Simulation summary

When WMo8 (space group I4/mmm) is calculated with r2SCAN meta-GGA, the cell parameter a is 9.458 Å, the c-axis lattice parameter is 3.154 Å, the volumetric mass density is 11.20 g/cm3, the mean nearest-neighbor separation is 2.730 Å, the shortest W–neighbor distance in the first coordination shell is 2.731 Å and the maximum first-shell bond length around tungsten is 2.731 Å.

When NaCaLuH$_6$ (space group P-6) (pressurized to 2.5 GPa) is calculated with HSE06 hybrid DFT, the cell parameter a is 5.671 Å, the c-axis lattice parameter is 3.362 Å, the volumetric mass density is 4.328 g/cm3, the mean nearest-neighbor separation is 2.167 Å, the shortest Na–neighbor distance in the first coordination shell is 2.186 Å and the maximum first-shell bond length around sodium is 2.186 Å.

When Co$_4$Al$_3$Ge (space group Pmmm) is calculated with r2SCAN meta-GGA, the cell parameter a is 2.848 Å, the b-axis length is 4.010 Å, the c-axis lattice parameter is 8.015 Å, the volumetric mass density is 7.063 g/cm3, the mean nearest-neighbor separation is 2.433 Å and the average distance d$_{avg}$ from Al to the 14 nearest atoms is 2.623 Å.

When AuIrS$_2$ (space group R-3m) (+1% uniaxial deformation along [0001]) is calculated with HSE06 hybrid DFT, the cell parameter a is 3.578 Å, the c-axis lattice parameter is 20.88 Å, the volumetric mass density is 9.758 g/cm3, the mean nearest-neighbor separation is 2.332 Å, the shortest Au–neighbor distance in the first coordination shell is 2.319 Å and the maximum first-shell bond length around gold is 2.319 Å.

We ran r2SCAN meta-GGA on Cu$_2$HgSiSeTe$_3$ (space group Cm) (-3.6% uniaxial deformation along [100]) and found that its cell parameter a is 8.249 Å, its b-axis length is 8.579 Å, its c-axis lattice parameter is 7.184 Å, its volumetric mass density is 6.471 g/cm3, its mean nearest-neighbor separation is 2.481 Å and its shortest Cu–neighbor distance in the first coordination shell is 2.416 Å.

We ran r2SCAN meta-GGA on orthorhombic NiGe and found that its cell parameter a is 5.320 Å, its b-axis length is 3.440 Å, its c-axis lattice parameter is 5.809 Å, its volumetric mass density is 8.204 g/cm3 and its mean nearest-neighbor separation is 2.324 Å. Experimentally, it has a = 5.4, b = 3.45, c = 5.85 Å (powder, X-ray diffraction, on the paper's own axes).

When SnZnS$_2$ (space group R3m) ((0001) biaxial strain, ε = +0.75%) is calculated with r2SCAN+rVV10, the cell parameter a is 3.834 Å, the volumetric mass density is 4.199 g/cm3, the mean nearest-neighbor separation is 2.428 Å, the shortest S–neighbor distance in the first coordination shell is 2.254 Å, the maximum first-shell bond length around sulfur is 2.602 Å and the ε$_⊥$ (normal to the (0001) plane) is -0.571 %.

We ran r2SCAN meta-GGA on V$_2$CGe MAX phase (pressurized to 6 GPa) and found that its cell parameter a is 2.971 Å, its c-axis lattice parameter is 11.94 Å, its volumetric mass density is 6.788 g/cm3, its mean nearest-neighbor separation is 2.159 Å, its shortest Ge–neighbor distance in the first coordination shell is 2.572 Å and its maximum first-shell bond length around germanium is 2.572 Å. When V2CGe (P63/mmc) at ambient pressure is measured, a = 2.999, c = 12.242 Å (293 K, powder XRD) and the density is 6.49 g/cm³ (theoretical density from lattice parameters).

We ran r2SCAN meta-GGA on TiNbSi$_2$ (space group Pmc2$_1$) and found that its cell parameter a is 3.686 Å, its b-axis length is 5.020 Å, its c-axis lattice parameter is 6.501 Å, its volumetric mass density is 5.437 g/cm3 and its mean nearest-neighbor separation is 2.485 Å.

We ran HSE06 hybrid DFT on Na$_4$Be$_4$AsP$_3$ (space group Imm2) and found that its cell parameter a is 3.704 Å, its b-axis length is 17.66 Å, its c-axis lattice parameter is 6.417 Å, its volumetric mass density is 2.341 g/cm3 and its mean nearest-neighbor separation is 2.436 Å.

When YScInGa (space group F-43m) is calculated with r2SCAN meta-GGA, the cell parameter a is 7.132 Å, the volumetric mass density is 5.829 g/cm3 and the mean nearest-neighbor separation is 3.088 Å.

When CaC$_2$N$_2$Se$_2$ (space group C2/c) is calculated with r2SCAN meta-GGA, the cell parameter a is 10.19 Å, the b-axis length is 6.580 Å, the c-axis lattice parameter is 7.898 Å, the volumetric mass density is 3.136 g/cm3, the mean nearest-neighbor separation is 1.542 Å and the β (conventional cell) is 90.10 deg.

When Zr2N2S (space group I4/mmm) is calculated with r2SCAN meta-GGA, the cell parameter a is 4.000 Å, the c-axis lattice parameter is 12.87 Å, the volumetric mass density is 3.912 g/cm3 and the mean nearest-neighbor separation is 2.207 Å.

We ran r2SCAN meta-GGA on CdAlAsSe (space group R3m) (-1% biaxial strain in the (0001) plane) and found that its cell parameter a is 4.079 Å, its c-axis lattice parameter is 20.87 Å, its volumetric mass density is 4.859 g/cm3, its mean nearest-neighbor separation is 2.475 Å, its shortest Se–neighbor distance in the first coordination shell is 2.417 Å and its maximum first-shell bond length around selenium is 2.643 Å.

When Sn$_5$Si$_7$ (space group Cm) is calculated with DFT (PBEsol), the cell parameter a is 11.57 Å, the b-axis length is 4.099 Å, the c-axis lattice parameter is 13.77 Å, the volumetric mass density is 4.029 g/cm3, the mean nearest-neighbor separation is 2.460 Å and the β (conventional cell) is 94.55 deg.

We ran r2SCAN meta-GGA on L12 TiPt$_3$ (space group Pm-3m) and found that its cell parameter a is 3.921 Å, its volumetric mass density is 17.44 g/cm3 and its mean nearest-neighbor separation is 2.772 Å. When it is measured, a = 3.898 Å (L1_2, 298 K).